First-principles data

Compound	Space group	Case	Functional	Result	observed
Al8Cu3Co	#21	-	MACE-MPA-0 (machine-learned potential)	Hill shear modulus 40.74 GPa; modulus of elasticity (Hill average) 108.9 GPa; ν (Hill average) 0.337; vL (polycrystal) 6.119 km s⁻¹; speed of sound (shear waves, polycrystal) 3.034 km s⁻¹; elastic Debye temperature θD 415.3 K	-
Ni5PdFe2	#47	-	EAM (force field)	Hill shear modulus 58.14 GPa; modulus of elasticity (Hill average) 154.6 GPa; ν (Hill average) 0.330; vL (polycrystal) 5.010 km s⁻¹; speed of sound (shear waves, polycrystal) 2.527 km s⁻¹; elastic Debye temperature θD 371.9 K	-
ZnAg2GeSSe3	#8	-	PET-OMAD-S+D3(BJ) (machine-learned potential)	Hill shear modulus 17.36 GPa; modulus of elasticity (Hill average) 47.84 GPa; ν (Hill average) 0.378; vL (polycrystal) 3.930 km s⁻¹; speed of sound (shear waves, polycrystal) 1.739 km s⁻¹; elastic Debye temperature θD 206.9 K	-
ZnMgSe2	#122	-	MACE-MPA-0 (machine-learned potential)	Hill shear modulus 20.66 GPa; modulus of elasticity (Hill average) 54.51 GPa; stiffness matrix element C11 66.43 GPa; stiffness matrix element C12 42.29 GPa; stiffness matrix element C13 42.45 GPa; stiffness matrix element C33 65.69 GPa	-
IrMgF6	#148	-	r2SCAN	Hill shear modulus 28.53 GPa; modulus of elasticity (Hill average) 66.07 GPa; stiffness matrix element C11 59.46 GPa; stiffness matrix element C12 -2.67 GPa; stiffness matrix element C13 30.49 GPa; stiffness matrix element C33 88.83 GPa	-
Fe2Ir4GaAl	P4/mmm	-	MACE-MPA-0 (machine-learned potential)	Hill shear modulus 55.10 GPa; modulus of elasticity (Hill average) 153.7 GPa; stiffness matrix element C11 362.8 GPa; stiffness matrix element C12 132.7 GPa; stiffness matrix element C13 231.5 GPa; stiffness matrix element C33 265.4 GPa	-
Al3InBP5	#160	-	GFN1-xTB (tight binding)	Hill shear modulus 32.04 GPa; modulus of elasticity (Hill average) 84.82 GPa; stiffness matrix element C11 118.1 GPa; stiffness matrix element C12 63.49 GPa; stiffness matrix element C13 49.79 GPa; stiffness matrix element C33 162.1 GPa	-
K (potassium)	#229	-	MACE-MPA-0 (machine-learned potential)	Hill shear modulus 1.03 GPa; modulus of elasticity (Hill average) 2.87 GPa; stiffness matrix element C11 5.01 GPa; stiffness matrix element C12 3.94 GPa; stiffness matrix element C44 1.61 GPa; ν (Hill average) 0.389	shear modulus 1.27 GPa (bcc, 90 K), Young's modulus 3.4 GPa, C11 3.7 GPa (300 K), C12 3.14 GPa (cubic, single crystal, 295 K), C44 1.88 GPa (cubic, single crystal, 295 K), Poisson's ratio 0.35 (bcc, 298 K, annealed)
TiWSi2C4	#156	P3m1 atomic arrangement with 30% mixed pairs	PET-OMAD-S (machine-learned potential)	Hill shear modulus 75.92 GPa; modulus of elasticity (Hill average) 202.5 GPa; stiffness matrix element C11 338.1 GPa; stiffness matrix element C12 129.7 GPa; stiffness matrix element C13 123.4 GPa; stiffness matrix element C33 398.3 GPa	-
Ba4Ga3Si	Pmm2	-	MACE-MPA-0 (machine-learned potential)	Hill shear modulus 9.69 GPa; modulus of elasticity (Hill average) 25.37 GPa; ν (Hill average) 0.309; vL (polycrystal) 2.744 km s⁻¹; speed of sound (shear waves, polycrystal) 1.442 km s⁻¹; elastic Debye temperature θD 146.7 K	-
CaYCo2Al	Imm2	-	MACE-MPA-0 (machine-learned potential)	Hill shear modulus 37.29 GPa; modulus of elasticity (Hill average) 95.73 GPa; ν (Hill average) 0.284; vL (polycrystal) 5.067 km s⁻¹; speed of sound (shear waves, polycrystal) 2.785 km s⁻¹; elastic Debye temperature θD 346.9 K	-
SnGaZr4C2	#187	-	SevenNet-l3i5 (machine-learned potential)	Hill shear modulus 58.54 GPa; modulus of elasticity (Hill average) 152.4 GPa; stiffness matrix element C11 207.8 GPa; stiffness matrix element C12 92.30 GPa; stiffness matrix element C13 89.60 GPa; stiffness matrix element C33 193.7 GPa	-